First-principles data

Crystal & Space group & Case & Method & Remark & Energy at which optical absorption first reaches 10 per micrometre [eV] & R(589 nm) [%] & RI at 589 nm & Optical extinction coefficient at a wavelength of 589 nm & RI at 193 nm & Optical extinction coefficient at a wavelength of 193 nm & experiment \\
\hline
Ga2S2Te & I41md & - & r2SCAN+rVV10 & - & 2.863 & 23.20 & 2.858 & 0.000 & 2.035 & 1.936 & - \\
SnSe2 & I-42d & - & DD-PBE0 & - & 2.693 & 24.06 & 2.925 & 0.013 & 1.834 & 1.648 & SnSe2 (P-3m1): refractive index 3.26 (in the basal plane) \\
SrSiO3 & Pm-3m & - & SCAN & - & 7.456 & 10.06 & 1.929 & 0.000 & 2.154 & 0.105 & SrSiO3 (monoclinic): refractive index 1.637 (at 589 nm, larger of two listed indices) \\
tetragonal GaVO$_{4}$ (gallium orthovanadate) & #82 & - & MS0 & - & 4.234 & 8.141 & 1.798 & 0.000 & 1.091 & 1.608 & - \\
rocksalt cadmium monoxide & - & - & r2SCAN+D3(BJ) & - & 2.301 & 19.88 & 2.538 & 0.391 & 1.971 & 0.695 & refractive index 2.49 (at 671 nm, lithium light) \\
monoclinic Cd$_{3}$S$_{2}$Se & #9 & - & r2SCAN+rVV10 & - & 2.992 & 19.31 & 2.543 & 0.231 & 2.153 & 1.737 & - \\
tetragonal ordered Sc$_{0.5}$In$_{0.5}$N & #113 & SL with (m, n) = (2, 2) & B1WC & - & 3.572 & 17.80 & 2.459 & 0.000 & 2.661 & 1.794 & - \\
orthorhombic InS (indium(II) sulfide) & #58 & - & r2SCAN+D4 & - & 2.361 & 31.12 & 3.519 & 0.111 & 1.834 & 1.862 & - \\
rutile germanium(IV) oxide & #136 & - & r²SCAN & - & 5.017 & 11.24 & 2.009 & 0.000 & 2.245 & 0.277 & refractive index 2.016 (crystalline, 6-coordinated Ge, at 589 nm, mean over crystal directions if anisotropic) \\
B2AsP & P-4m2 & 2 + 2 superlattice & DD-PBE0 & - & 3.962 & 25.98 & 3.079 & 0.002 & 5.054 & 3.495 & - \\
trigonal C$_{2}$CdN$_{4}$Zn & #164 & SL with (m, n) = (3, 3) & BEEF-vdW & - & 3.755 & 15.80 & 2.319 & 0.000 & 2.130 & 1.114 & - \\
ZrHfO4 & I41/a & - & HSE06 & doubtful: a label or description may not fit the structure that was computed & 6.193 & 13.19 & 2.141 & 0.000 & 2.877 & 0.253 & - \\